Simulation summary

* LiNi3O4 (C2/m): HSE06 (remark: without scattering by spins) lattice thermal conductivity along a at 300 K by the Boltzmann equation in HSE06 8.56 W/(m K), lattice thermal conductivity along b at 300 K by the Boltzmann equation in HSE06 10.00 W/(m K), lattice thermal conductivity along c at 300 K by the Boltzmann equation in HSE06 10.78 W/(m K), mean lattice thermal conductivity with one isotope of each element at 300 K by the Boltzmann equation in HSE06 9.80 W/(m K), lattice thermal conductivity in its best direction at 300 K by the Boltzmann equation in HSE06 11.11 W/(m K)
* triclinic BaGa2GeSe6 (P1), temperature: 300: Boltzmann equation in PBEsol mean lattice thermal conductivity at 300 K by the Boltzmann equation in PBEsol 0.614 W/(m K), lattice thermal conductivity in its worst direction at 300 K by the Boltzmann equation in PBEsol 0.56 W/(m K), ratio of the best direction's lattice thermal conductivity to the worst's at 300 K by the Boltzmann equation in PBEsol 1.28, mean width of the phonons, as a share of their frequency, at 300 K by the Boltzmann equation in PBEsol 3.25 %, share of the lattice thermal conductivity that is tunnelling between modes at 300 K by the Boltzmann equation in PBEsol 21.01 %; vs observed: BaGa2GeSe6 (R3): thermal conductivity = 0.63 W/(m K) (in the basal plane, 298 K)
* orthorhombic Tm2Co3Ga9 (Cmcm): r2SCAN (remark: 4f moments left out) net moment 0.00 μB/atom
* rutile TiO2 (P4_2/mnm): r2SCAN density 4.25 g/cm³, energy above competing phases 14 meV/atom, cohesive energy 6.77 eV/atom; vs observed: density = 4.25 g/cm³ (rutile, from X-ray cell), cohesive energy = 6.63 eV per atom (rutile)
* triclinic BaGa2SiSe6 (P1): phonons at Γ and the response to a field (r²SCAN) static permittivity, as AMSET was given it 13.4, polar phonon's effective energy 15 meV
* CaGeO3 (P-1): r2SCAN lattice thermal conductivity in its best direction at 300 K by the Boltzmann equation in r2SCAN 2.48 W/(m K)
* monoclinic Sr5Ti2N6 (C2/c): HSE06+D3 calculated least direct gap 2.88 eV, density 4.50 g/cm³, energy above competing phases 51 meV/atom
* tetragonal PbTi2SnO6 (P4/mmm): r2SCAN density 7.11 g/cm³, energy above competing phases 129 meV/atom, cohesive energy 5.68 eV/atom